EuCuSb in P63/mmc by r²SCAN+rVV10 → magnetic moment 2.34 μB/atom; vs measured: saturation moment per atom = 2.167 μB (hexagonal ABC-type layered, single crystal, 2 K, magnetisation)
Cs3Fe4S6 in C2/m by r2SCAN meta-GGA → formation energy per atom -0.98 eV/atom
K₂AgCrCl₆ in #164 by r²SCAN+U+rVV10 → density ρ 2.85 g/cc, decomposition energy (negative if stable) 26 meV per atom
CsNbBr₆ in #166 by HSEsol → formation energy per atom -1.24 eV/atom
CsKV2F6 in P63/mmc by r²SCAN+U → mean atomic volume 15.9 A^3/atom
Li₅Co₂F₁₂ in #5 by r²SCAN+U (remark: the magnetic order is undecided) → magnetic moment 0.26 μB/atom
Rb₂CoO₃ in #63 by r2SCAN meta-GGA → maximum local magnetic moment 2.76 μB, magnetisation μ0M 0.00 T, energetic preference for ferromagnetism over the lowest-lying alternative ordering -380 meV per magnetic atom
Sc₂Rh₆B in #225 by DFT (PBE) → magnetic moment 0.00 μB/atom
CdMn₂O₃ in #44 by r²SCAN+U → density ρ 5.26 g/cc
Li2B4O7 in C2 by r2SCAN meta-GGA → bulk modulus B 54 GPa
PdPtI₄ in #4 by rev-vdW-DF2 → density ρ 7.02 g/cc, decomposition energy (negative if stable) 8 meV per atom
Rb₂Ba₄S₅ in #164, NM calculation by r2SCAN meta-GGA → calculated bandgap energy 2.80 eV
MgCrAs in #129 by r²SCAN+rVV10 → formation energy per atom -0.46 eV/atom
Zr3O4TeS in P4mm by r²SCAN+rVV10 → density ρ 6.20 g/cc, decomposition energy (negative if stable) 26 meV per atom, cohesive energy 6.88 eV/atom
NaGe2VO6 in C2/c by r2SCAN meta-GGA → magnetic moment 0.00 μB/atom
TlSO₃F in #2 by rev-vdW-DF2 → magnetic moment 0.00 μB/atom
Ni2PdF6 in P42/mnm by r2SCAN meta-GGA → magnetic moment 0.00 μB/atom
Ba₂HgPdO₄ in #123 by r2SCAN meta-GGA → formation energy per atom -1.72 eV/atom
Gd₂NiCu in #38 by r2SCAN meta-GGA → modulus of rigidity 20 GPa, Young's modulus E 55 GPa
WI₂Cl₄ in #8 by HSEsol → calculated direct gap Eg^dir 1.27 eV, density ρ 4.32 g/cc, decomposition energy (negative if stable) 83 meV per atom
Ca2MnO4 in I4/mmm by r²SCAN+U → bulk modulus B 159 GPa
KNi2Te2 in I4/mmm by DFT-LDA → mean atomic volume 21.8 A^3/atom
La(OH)3·5H2O in Cm by r²SCAN+rVV10 → density ρ 2.28 g/cc, decomposition energy (negative if stable) 63 meV per atom, cohesive energy 3.95 eV/atom
Be₅Cl₆F₄ in #82 by r2SCAN meta-GGA → magnetic moment 0.00 μB/atom
ErRh₂Si in #62 by DFT (PBE) → density ρ 10.06 g/cc, decomposition energy (negative if stable) 18 meV per atom, electronic density of states at the Fermi level N(EF) 0.38 per eV per atom
KTiCrH7 in Cmme by DFT (PBE) → magnetic moment 0.00 μB/atom
elpasolite-type K₂NaGaF₆ by r²SCAN0 → calculated direct gap Eg^dir 10.22 eV, density ρ 3.47 g/cc, decomposition energy (negative if stable) -43 meV per atom
Cs2Cd3Te4 in P42/nnm by r²SCAN+rVV10 → magnetic moment 0.00 μB/atom
RbLiFe2O4 in P21 by r2SCAN meta-GGA → magnetic moment 0.00 μB/atom
Fe2Cr4TeS7 in R3m by r2SCAN meta-GGA → mean atomic volume 18.4 A^3/atom
NbRh in #123 by DFT (PBE) → magnetic moment 0.00 μB/atom
InTiBr₃ in #12 by r²SCAN+U+rVV10 (remark: the magnetic order is undecided) → maximum local magnetic moment 1.65 μB, magnetisation μ0M 0.16 T, energetic preference for ferromagnetism over the lowest-lying alternative ordering 0.0 meV per magnetic atom